{"compound": "triclinic TaTe2Br6", "space_group": "P-1", "method": "r2SCAN", "mean atomic volume [Å3/atom]": 41}
{"compound": "tetragonal PTeO3F3", "space_group": "P41", "method": "r2SCAN", "mass density [g cm⁻³]": 3.02, "energy above the convex hull of competing phases [meV atom⁻¹]": 6, "atomization energy per atom [eV per atom]": 4.24}
{"compound": "NiAsS", "space_group": "P213", "method": "derived from a Pourbaix diagram (r2SCAN, with tabulated energies of ions and oxides)", "maximum aqueous decomposition free energy per nickel atom between −0.2 and 0.2 V at pH 0 [eV]": 0.72}
{"compound": "tetragonal AgTi2", "space_group": "I4/mmm", "method": "r2SCAN", "mean atomic volume [Å3/atom]": 17}
{"compound": "brucite MgO2H2", "space_group": "P-3m1", "method": "r2SCAN+D3", "mass density [g cm⁻³]": 2.48, "energy above the convex hull of competing phases [meV atom⁻¹]": -20, "expt.": "density 2.39 g/cm³ (brucite)"}
{"compound": "orthorhombic ScMgCaF7", "space_group": "Imma", "method": "r2SCAN", "net spin moment [μB/atom]": 0.0}
{"compound": "trigonal BeCaAsH", "space_group": "P3m1", "method": "r2SCAN+rVV10", "mass density [g cm⁻³]": 3.60, "energy above the convex hull of competing phases [meV atom⁻¹]": -103, "atomization energy per atom [eV per atom]": 3.75}
{"compound": "NaGeO2(OH)", "space_group": "P21", "method": "r2SCAN+rVV10", "formation energy [eV per atom]": -1.7}